Sr2FeSnO6 (#14) by r2SCAN+U → energy of formation -2.35 eV per atom
CoCrO(PO4) (#15) by PBE+U → energy of formation -2.21 eV per atom
FeCoAs (Pnma) by PBE → energy of formation -0.13 eV per atom
PdCl2 (P4/mmm) by PBE → energy of formation -0.46 eV per atom [measured: PdCl2 (phase not stated): formation enthalpy = -172 kJ/mol, or -0.594 eV/atom]
Fe3Co3SiP2 (#189) by r2SCAN → energy of formation -0.38 eV per atom
cupric chloride (#61) by r2SCAN → energy of formation -0.72 eV per atom [measured: CuCl2 (monoclinic, C2/m): formation enthalpy = -216 kJ/mol]
LiLu2TaO6 (#146) by r2SCANh → energy of formation -3.38 eV per atom
K2LiScF6 (#164) by HSE06 → energy of formation -3.41 eV per atom
magnesium molybdate (#44) by PBE → energy of formation -2.29 eV per atom [measured: MgMoO4 (C2/m): formation enthalpy = -1400 kJ/mol, or -2.419 eV/atom (298 K, Kubaschewski's thermochemical tables)]
RbCdP (#129) by HSEsol → energy of formation -0.39 eV per atom
Hf2ZrN (P63/mmc) by r2SCAN → energy of formation -0.96 eV per atom
FeCrO4(OH) (C2/c) by r2SCAN+U → energy of formation -1.54 eV per atom
UNiBi2 (#129) by r2SCAN → energy of formation -0.26 eV per atom
LiCaP (Pnma) by HSE06 → energy of formation -1.14 eV per atom
PdPtS2 (Pmmm) by HSEsol → energy of formation -0.61 eV per atom
pyrite-type MgSe2 by PBE → energy of formation -0.83 eV per atom
GdHf2TaB6 (#6) by r2SCAN → energy of formation -0.77 eV per atom
Ba4Fe3CrO8 (#81) by r2SCAN → energy of formation -2.07 eV per atom
Fe2F7 (I4/mmm) by r2SCAN+U → energy of formation -2.27 eV per atom
Zr4NiAg (#97) by r2SCAN → energy of formation -0.10 eV per atom
PbNi3O6 (#63) by r2SCAN+rVV10 → energy of formation -1.10 eV per atom
ThIrAl2Si (#107) by r2SCAN → energy of formation -0.93 eV per atom
Rb3AgSn4 (#59) by PBE → energy of formation -0.28 eV per atom
Fe3CrO6 (R32) by r2SCAN+U → energy of formation -1.86 eV per atom